Within PBEsol, a fluorine atom occupying an oxygen lattice site in trigonal Gd2O2Se (gadolinium oxyselenide) in P-3m1, trigonal (8.33% F-doped) is found to have a lattice constant a of 3.867 Å, a lattice constant c of 6.814 Å, a mean distance from the doped site to its 4 nearest neighbours of 2.413 Å and a change in volume per atom of 0.835 %.
Experiment gives In2S3 (β, I41/amd) a density of 4.63 g/cm³ (300 K). monoclinic In2S3 (diindium trisulfide) in Cm, monoclinic was studied in PBEsol, where its lattice constant a equals 6.757 Å, its lattice constant b equals 11.90 Å, its lattice constant c equals 3.927 Å, its density equals 4.212 g/cm³, its mean distance to the nearest neighbour equals 2.438 Å and its mean distance from S to its 2 nearest neighbours equals 2.470 Å.
tetragonal Hf4NbC5 in I4/mmm, tetragonal was studied in PBEsol, where its lattice constant a equals 3.235 Å and its lattice constant c equals 22.82 Å.
When SiRu (Pm-3m) is measured, a = 2.913 Å (powder) and the density is 8.5 g/cm³ (β, B2). Within PBEsol, CsCl-type SiRu in Pm-3m, cubic is found to have a lattice constant a of 2.910 Å, a density of 8.707 g/cm³, a mean distance to the nearest neighbour of 2.520 Å and a shortest distance between two atoms of 2.520 Å.
An aluminum atom occupying a tin lattice site in δ-AuSn in P6_3/mmc, hexagonal (site fraction 1/16) was studied in PBEsol, where its lattice constant a equals 4.306 Å, its lattice constant c equals 5.526 Å, its mean distance from the doped site to its 6 nearest neighbours equals 2.699 Å and its change in volume per atom equals -1.527 %.
In2PAs in P3m1 was studied in PBEsol, where its lattice constant a equals 4.213 Å, its lattice constant c equals 6.925 Å, its density equals 5.234 g/cm³, its mean distance to the nearest neighbour equals 2.567 Å and its shortest distance between two atoms equals 2.550 Å.
In experiments on Co3Sn2S2 (R-3m), a = 5.37 Å (rhombohedral). Within PBEsol, Co3Sn2S2 in R-3m is found to have a lattice constant a of 5.291 Å and a lattice constant c of 12.98 Å.
As measured, SbO2 (C2/c) has a = 12.061, b = 4.836, c = 5.383 Å (single crystal, single-crystal X-ray diffraction, on the paper's own axes). As measured, SbO2 (cervantite, Pna21) has a density of 6.64 g/cm³ (synthetic). β-antimony dioxide in C2/c, monoclinic was studied in r2SCAN, where its lattice constant a equals 12.10 Å, its lattice constant b equals 4.865 Å, its lattice constant c equals 5.397 Å, its density equals 6.636 g/cm³, its mean distance to the nearest neighbour equals 1.997 Å and its β of the conventional cell equals 104.3 °.
Within PBEsol, monoclinic Al4As3Sb in Cm, monoclinic (at a (10-10) biaxial strain of +1.2%, indices referred to the ordered structure's axes) is found to have a lattice constant a of 7.055 Å, a lattice constant b of 4.149 Å and a lattice constant c of 13.78 Å.
Within r2SCAN, O substituting for P (next to 2 Al and 2 Ga) in GaAlInP2As in Cm (1 in 12) is found to have a lattice constant a of 17.30 Å, a lattice constant b of 3.951 Å, a lattice constant c of 8.092 Å, a mean distance from the doped site to its 4 nearest neighbours of 2.330 Å and a change in volume per atom of -1.550 %.
When CuCrS2 (R3m) is measured, a = 3.481, c = 18.697 Å (300 K, diffraction). rhombohedral CuCrS2 (copper chromium disulfide) in R3m, rhombohedral was studied in r2SCAN, where its lattice constant a equals 3.513 Å and its lattice constant c equals 18.34 Å.
Within PBE, a cadmium atom occupying an indium lattice site (site 1 of 3) in monoclinic Sc5In3N8 in Cm, monoclinic (site fraction 1/6) is found to have a lattice constant a of 14.18 Å, a lattice constant b of 3.256 Å, a lattice constant c of 10.77 Å, a mean distance from the doped site to its 6 nearest neighbours of 2.400 Å and a change in volume per atom of 0.406 %.
Within PBE, AlB5N6 in P31m is found to have a lattice constant a of 4.615 Å and a lattice constant c of 4.326 Å.
Within PBE, Na6CdCl8 in Fm-3m is found to have a lattice constant a of 11.37 Å.
A nickel atom occupying a cobalt lattice site in orthorhombic CoWP in Pnma, orthorhombic (site fraction 1/8) was studied in PBE, where its lattice constant a equals 5.785 Å, its lattice constant b equals 3.755 Å, its lattice constant c equals 6.764 Å, its mean distance from the doped site to its 4 nearest neighbours equals 2.292 Å and its change in volume per atom equals 0.250 %.
Within PBE, a bismuth atom occupying a silicon lattice site in cubic CoNi3Si8 in Pm-3m, cubic (site fraction 1/16) is found to have a lattice constant a of 5.514 Å, a mean distance from the doped site to its 4 nearest neighbours of 2.525 Å and a change in volume per atom of 6.247 %.